DFT results

PBEsol run on LiScNCl in R3m finished: B_0 = 72 GPa
PBEsol run on Ti4Ru2C3N3 in Pm finished: formation energy per atom = -0.72 eV/atom
PW91 run on fcc cobalt metal, (001) face, 7.0 Å film finished: total magnetic moment per atom = 1.74 μ_B/atom
SevenNet-l3i5 (machine-learned potential) run on NaAgO in F-43m, (110) surface, 8.1 Å film finished: surface energy γ = 0.18 J/m2
Tersoff (force field) run on cubic gallium(III) arsenide, (110) face, 12.1 Å film finished: surface energy γ = 0.92 J/m2; vs measured: surface energy 0.76 J/m² ((110) face, fracture surface energy)
rev-vdW-DF2 run on C54 TiGe2 in Fddd, (010) surface, 10.7 Å film finished: E_vac − E_F = 4.78 eV
PBEsol0 run on In3GaSe2S2 in P3m1, I_S (site 1 of 2), 12.5% I finished: calculated widest gap in the density of states around E_F = 0.768 eV, calculated ε(lowest unoccupied) − ε(highest occupied) = 0.000 eV
PBEsol run on rock-salt NbC in Fm-3m, Zr substituting for Nb, 1 in 16 finished: unit-cell parameter a = 4.461 Å, average distance from the impurity site to the 6 nearest atoms = 2.260 Å, relative variation of the volume per atom = 0.877 %
LDA run on gray As in R-3m, sheet, 3 layers finished: E_vac − E_F = 4.65 eV; vs measured: As (R-3m): work function 3.75 eV (polycrystal, not well substantiated, photoelectric)
r2SCAN run on TlGaSe2 (thallium gallium selenide) in I4/mcm finished: volume per atom = 26.7 Å³/atom; vs measured: volume 26.01 Å³/atom (diffraction)
SevenNet-l3i5 (machine-learned potential) run on TaW2CN2 in Cm finished: formation energy per atom = -0.46 eV/atom
PBE run on Ga2Al3As4Sb in R3m finished: unit-cell parameter a = 4.134 Å, length of lattice vector c = 50.67 Å, crystal density = 4.264 g/cm3, average distance from each atom to its closest neighbor = 2.506 Å, separation of the closest pair of atoms = 2.484 Å